First-principles data

| formula | symmetry | system | expt. | method | remark | result |
|---|---|---|---|---|---|---|
| CsAgO | I4/mmm | - | volume 26.96 Å³/atom (diffraction) | PET-MAD-S 1.6 (machine-learned potential) | - | volume 27.1 Å³/atom |
| orthorhombic BaCaZr2O6 | #38 | - | - | DFT (PBEsol) | doubtful | hole mass (harmonic mean over directions) 1.797 m_e |
| rhombohedral CaGa2As2 | #166 | ε_[11-20] = +2%, uniaxial | - | PBE+D3(BJ) | - | energy relative to the unstrained cell 2.766 meV/atom; uniaxial stress, positive in tension 1.916 GPa |
| monoclinic ordered Ge0.75Si0.25 | #8 | under +2.25% shear between [001] and [010] | - | GFN1-xTB (tight binding) | - | energy relative to the unstrained cell 1.664 meV/atom; shear stress 0.996 GPa |
| CdMgTe2 | P3m1 | - | - | DFT (PBEsol) | - | hole mass (harmonic mean over directions) 0.296 m_e |
| orthorhombic Al3PAsSb | #44 | - | - | DFT (PBE) | doubtful | mean electron effective mass 0.18 m_e |
| Ga3SbAs2 | P3m1 | - | - | DFT (PBE) | - | bulk modulus 53 GPa |
| trigonal ordered Ga0.75Al0.25As | #156 | ε_[0001] = -0.75%, uniaxial | - | DFT (PBE) | - | volume 23.6 Å³/atom |
| MnFe | Pm-3m | +3% uniaxial strain along [111] | - | DFT-LDA | - | net magnetic moment 1.49 μB/atom |
| rhombohedral AgCu3OS | #160 | - | - | PBE+U+D3(BJ) | - | calculated band gap 0.97 eV |
| trigonal Hg3SeTe2 | #164 | - | - | DFT (PBE) | doubtful | density of states within about 0.2 eV of the Fermi level 0.446 states/eV per atom |
| orthorhombic Fe3Co7 | #38 | (001) in-plane biaxial strain of -2% | - | DFT (PBEsol) | - | density of states within about 0.2 eV of the Fermi level 1.446 states/eV per atom; largest spin moment on one atom 2.173 μB; mean in-plane stress, positive in tension -6.455 GPa |
| orthorhombic W5Mo2 | #69 | - | - | DFT (PBE) | - | longest distance from Mo to its first shell of neighbours 2.752 Å |
| monoclinic MnFe2Ni3 | #12 | ε_[100] = -2%, uniaxial | - | DFT (PBEsol) | - | lattice constant a 12.54 Å; lattice constant b 2.477 Å; lattice constant c 4.287 Å; density 8.984 g/cm³; mean distance to the nearest neighbour 2.428 Å; shortest distance from Ni to its first shell of neighbours 2.428 Å |
| BiOI | - | 2D form, +2% uniaxial strain along the shortest lattice vector | - | RPBE | - | ionization energy 6.12 eV |
| CuO | Cmce | +1.2% biaxial strain in the (001) plane | unstrained CuO (C2/c): density 6.49 g/cm³ | r2SCAN+rVV10 | - | lattice constant a 3.954 Å; lattice constant b 5.259 Å; lattice constant c 7.774 Å; density 6.538 g/cm³; mean distance to the nearest neighbour 1.947 Å; shortest distance from O to its first shell of neighbours 1.947 Å |